First-principles data

When AgCuS (space group Cmcm) is calculated with r2SCAN+rVV10, the calculated least direct gap is 1.20 eV. Measurements on AgCuS (room-temperature orthorhombic (beta), Cmc21) find a band gap of 0.9 eV (optical diffuse reflectance).
We ran r2SCAN+U on CoO (space group P63/mmc) and found that its largest atomic moment is 2.58 μB, its magnetisation is 0.00 T and its lead of parallel spins over the best other order is -65 meV per magnetic atom. In the lab, CoO (rock salt, Fm-3m) shows an ordered moment of 3.8 μB (for Co).
When La3Ni2O6 (space group I4/mmm) is calculated with GGA-PBE, the largest atomic moment is 0.45 μB, the magnetisation is 0.07 T, the size of the spin polarisation at Fermi level is 53 % and the lead of parallel spins over the best other order is 0.0 meV per magnetic atom.
When CBr4 (space group I-42m) is calculated with r2SCAN+rVV10, the density is 3.79 g/cm³, the energy above competing phases is 215 meV/atom and the cohesive energy is 2.51 eV/atom. Experimentally, CBr4 (C2/c) has a density of 3.42 g/cm³.